Calculated properties

1. In3Ag (P-6m2): PET-OMat-S (machine-learned potential) volume per atom 24.8 Å³ per atom
2. α-Ti (P63/mmc), +1.5% biaxial strain in the (0001) plane: GGA-PBEsol volume per atom 17.0 Å³ per atom; vs measured: unstrained Ti (P63/mmc): volume 17.66 Å³/atom (diffraction)
3. alpha′-InAg3 (Pm-3m), (001)-plane biaxial strain: -0.5%: PBEsol+D3(BJ) (remark: doubtful: the k-mesh, or the interpolation on it, may be too coarse) volume per atom 16.9 Å³ per atom; vs measured: unstrained InAg3 (Pm-3m): volume 17.79 Å³/atom (diffraction)
4. KYS2 (R-3m), at 2 GPa: GGA-PBE volume per atom 25.2 Å³ per atom; vs measured: KYS2 (R-3m) at ambient pressure: volume 25.54 Å³/atom (293 K, diffraction)
5. diamond cubic Si: GGA-PBEsol volume per atom 20.1 Å³ per atom; vs measured: volume 20.02 Å³/atom (298 K, diffraction)
6. wurtzite ZnO (P63mc), at 5 GPa: GGA-PBE volume per atom 12.0 Å³ per atom; vs measured: ZnO (P63mc) at ambient pressure: volume 11.90 Å³/atom (293 K, diffraction)
7. CsCl-type CsBr (Pm-3m): PET-OMAD-S (machine-learned potential) volume per atom 38.1 Å³ per atom
8. antifluorite K2Te, (001)-plane biaxial strain: -1%: GGA-PBE volume per atom 45.9 Å³ per atom; vs measured: unstrained K2Te (Fm-3m): volume 45.15 Å³/atom (diffraction)
9. PdSiGe (I-4m2): rVV10 volume per atom 18.4 Å³ per atom
10. Al2PSb (P-4m2): DFT-LDA volume per atom 23.9 Å³ per atom
11. luzonite-type Ga3InP4: GGA-PBEsol volume per atom 21.3 Å³ per atom
12. rhombohedral TiBaO3: GGA-PBEsol volume per atom 12.7 Å³ per atom; vs measured: volume 12.84 Å³/atom (diffraction)